- (100) tetragonal TaSiAs surface in P4/nmm, 7.0 Å thick film: GGA-PBEsol calculated bandgap 0.00 eV
- (111) L12 Pt<sub>3</sub>Zn surface, 6.7 Å thick film: GGA-PBEsol calculated bandgap 0.00 eV
- orthorhombic Sc<sub>2</sub>Ta<sub>2</sub>GaAs in F222: PW91 calculated bandgap 0.00 eV
- tetragonal ordered NaTa<sub>0.5</sub>Nb<sub>0.5</sub>O<sub>3</sub> in P4/mmm: HSE calculated bandgap 3.24 eV
- cubic Tl<sub>3</sub>NbSe<sub>4</sub> in I-43m: HSEsol calculated bandgap 2.79 eV
- orthorhombic Ti<sub>2</sub>ZrVO<sub>8</sub> in C222: r²SCAN calculated bandgap 0.39 eV
- YCl in R-3m, sheet, 1 layer: r²SCAN+D3(BJ) calculated bandgap 0.00 eV
- (110) cubic TiNbRu<sub>2</sub> surface in Fm-3m, 4.4 Å thick film: r²SCAN calculated bandgap 0.00 eV
- tetragonal ordered K<sub>1.5</sub>Na<sub>0.5</sub>Se in P-4m2: B3LYP calculated bandgap 3.26 eV
- tetragonal Ru<sub>2</sub>Fe<sub>4</sub>CoNi<sub>5</sub> in I4mm: GGA-PBE calculated bandgap 0.00 eV
- orthorhombic Sc<sub>2</sub>InN<sub>3</sub> in Immm: LDA calculated bandgap 1.02 eV
- (001) B1 hafnium(III) nitride surface, 4.5 Å thick film: GGA-PBEsol calculated bandgap 0.00 eV [expt.: bulk HfN (Fm-3m): band gap 0 eV (a metal, no gap)]
- orthorhombic BaAg<sub>2</sub>SnS<sub>4</sub> in I222: HSEsol calculated bandgap 1.33 eV [expt.: band gap 1.88 eV (orthorhombic, single crystal)]
- orthorhombic rubidium fluoroborate in Cmcm: r²SCAN calculated bandgap 8.43 eV
- (010) monoclinic ordered LiGa<sub>0.5</sub>Al<sub>0.5</sub>O<sub>2</sub> surface in C2/m, 7.1 Å thick film: HSE06@PBE calculated bandgap 4.36 eV
- monoclinic NbS<sub>2</sub>Cl<sub>2</sub> in C2/m: rev-vdW-DF2 calculated bandgap 1.30 eV [expt.: band gap 1.89 eV (single crystal, 298 K, indirect, optical absorption)]
- (10-10) wurtzite aluminum monophosphide surface, 13.4 Å thick film: GGA-PBEsol calculated bandgap 1.65 eV [expt.: bulk AlP (F-43m): band gap 2.5 eV (4 K, excitonic edge of the indirect gap)]
- orthorhombic Si<sub>2</sub>GeO<sub>6</sub> in C222: HSE06+D3(BJ) calculated bandgap 6.54 eV
- L1₂-ordered AgPd<sub>3</sub>: LDA calculated bandgap 0.00 eV
- (11-20) rhombohedral ScNbC<sub>2</sub> surface in R-3m, 6.4 Å thick film: r²SCAN calculated bandgap 0.00 eV
- InAl2P2As in P3m1, (11-20) surface, 8.0 Å film: HSE06@PBE calculated bandgap 1.97 eV
- (010) orthorhombic CdHg<sub>2</sub>Te<sub>3</sub> surface in Imm2, 6.9 Å thick film: GGA-PBEsol calculated bandgap 1.02 eV
- (001) monoclinic lutetium orthotantalate surface in P2/c, 7.9 Å thick film: HSE06@PBE calculated bandgap 4.96 eV
- (11-20) rhombohedral ordered PbS<sub>0.5</sub>Se<sub>0.5</sub> surface in R-3m, 8.5 Å thick film: HSE06@PBE calculated bandgap 1.73 eV [expt.: bulk PbS0.5Se0.5 (alloy, Fm-3m): band gap 0.33 eV (300 K)]
- orthorhombic NbV<sub>2</sub>Si<sub>6</sub> in C222: GGA-PBE calculated bandgap 0.00 eV
- trigonal ordered Al<sub>0.5</sub>In<sub>0.5</sub>N in P3m1: PBE+D3(BJ) calculated bandgap 0.95 eV [expt.: Al0.5In0.5N (alloy, wurtzite, P63mc): optical gap 2.56 eV (film, sputtered on sapphire, degenerate n-type 10^20-10^21 cm-3, Burstein-Moss shifted)]
- monoclinic ordered Sn<sub>0.5</sub>Ge<sub>0.5</sub>Se in P2<sub>1</sub>/m, two-dimensional structure, thickness of 2 layers: GGA-PBE calculated bandgap 0.64 eV
- roquesite (copper indium disulfide), (110) slab, 3.9 Å thick film: HSE calculated bandgap 2.30 eV [expt.: bulk CuInS2 (chalcopyrite, I-42d): band gap 1.5 eV (298 K)]
- orthorhombic ordered GaP<sub>0.75</sub>As<sub>0.25</sub> in Amm2: HSE03 calculated bandgap 1.86 eV [expt.: GaP0.75As0.25 (alloy, F-43m): band gap 2.12 eV (300 K, indirect, single-crystal epitaxial film, optical measurement)]
- (101) tetragonal KFe<sub>2</sub>As<sub>2</sub> surface in I4/mmm, 3.6 Å thick film: AM05 calculated bandgap 0.00 eV [expt.: bulk KFe2As2 (I4/mmm): band gap 0 eV (a metal, no gap)]
- hexagonal gadolinium sesquioxide in P-3m1: GGA-PBE calculated bandgap 3.02 eV [expt.: Gd2O3 (bixbyite, Ia-3): band gap 5.3 eV]
- monoclinic tantalum(IV) chloride in C2/m: LDA calculated bandgap 0.96 eV